vdW-DF-C09 gives TiWO5 (space group Amm2) a volume per atom of 12.9 Å³/atom.
PBEsol gives KSc2AgO4 (space group C2/m) (+1.5% [100] uniaxial strain) a strain energy of 0.119 meV per atom and a uniaxial normal stress (compression negative) of 0.358 GPa.
PBE predicts that Hf2ZrSSe5 (space group P3m1) (remark: doubtful: the gap is so narrow that the bands may be inverted) has an electron effective mass m* of 0.49 m0.
PBE gives MgSc6HfO12 (space group C2) (biaxially strained by -1.5% in the (001) plane) a distance from magnesium to the furthest atom in its first coordination sphere of 2.394 Å and an ε⊥ (normal to the (001) plane) of 2.085 %.
r2SCAN predicts that ordered Mg0.5Cd0.5Se (space group R3m) has an ε(0) of 8.1.
optB88-vdW predicts that Li2TaNbO6 (space group R3) (-2% uniaxial strain along [0001]) (remark: doubtful) has a hole effective mass (harmonic mean over directions) of 2.411 m0.
LDA gives CaCdF4 (space group P4/mmm) a formation enthalpy of -3.27 eV/atom.
PBEsol gives RbCuH2O2 (space group C2) a volume per atom of 15.7 Å³/atom.
PBEsol gives SrRu2As2 (space group I4/mmm) a density of 7.646 g/cm^3, an average nearest-neighbor distance of 2.594 Å, an a-axis length of 4.169 Å, a unit-cell edge length c of 10.99 Å and a Sr-site bond length averaged over the 16 nearest neighbours of 3.385 Å. Measurements on it find a = 4.171, c = 11.184 Å (ThCr2Si2-type tetragonal, powder XRD).
PBEsol predicts that a 2D sheet of TaSnS3Se has a near-Fermi-level density of states (DOS, window half-width ≈ 0.2 eV) of 0.398 states/eV per atom.
PET-MAD-S 1.6 (machine-learned potential) gives InGa2N2As (space group P3m1) a volume per atom of 16.2 Å³/atom.
PET-OMAD-S (machine-learned potential) gives MgGeN2 (space group P3m1) (biaxially strained by +3% in the (0001) plane) (remark: without LO-TO splitting) an ω_max(Γ) of 782 1/cm.